First-principles data

When SrCd2Sb2 (P-3m1) is calculated with DFT-PBEsol, the volume per atom is 29.7 Å3/atom. When SrCd2Sb2 (P-3m1) is measured, the volume is 30.04 Å³/atom (diffraction).
When monoclinic ordered Ga0.5Al0.5Sb0.5P0.5 (Cm) is calculated with DFT-PBEsol, the volume per atom is 24.3 Å3/atom.